GGA-PBEsol run on scheelite-type LuVO4 (No. 88), +2.4% uniaxial deformation along [100], cell otherwise fixed finished: calculated energy band gap = 2.46 eV [measured: LuVO4 (I41/amd): optical gap 3.76 eV (at an unstated temperature, by optical absorption, on a single crystal)]
r2SCAN+SOC run on RbBe4As3 (No. 123) finished: reciprocal of the direction-averaged inverse hole effective mass = 0.265 m0
r²SCAN run on Mo5Ge3 (No. 140), [100]–[001] shear strain: +0.75% finished: mean nearest-neighbor separation = 2.555 angstrom, shortest Ge–X distance (X in the first shell) = 2.479 angstrom, longest center-to-vertex distance in the Ge coordination polyhedron = 2.826 angstrom
PBEsol+DMFT run on CrSbBi (C2/m) finished: highest long-lived on-site d-electron moment in the paramagnetic (PM) phase = 0.485 μB, maximum short-time (τ = 0) d-shell moment = 2.110 μB, quasiparticle mass enhancement factor m*/mb = 1.362
SOGGA run on Ti4IrNi3 (No. 166), (0001) biaxial strain, ε∥ = +1.6%, ε⊥ = 0 finished: calculated energy band gap = 0.00 eV
GGA-PBEsol run on VRe (No. 11) finished: mean atomic volume = 13.7 Å^3/atom
GLLB-SC run on HfZrTi2O8 (No. 8) finished: electron effective mass m* = 1.25 m0
r²SCAN run on half-Heusler TiPtGe, +1.2% (110) biaxial strain finished: mean atomic volume = 17.8 Å^3/atom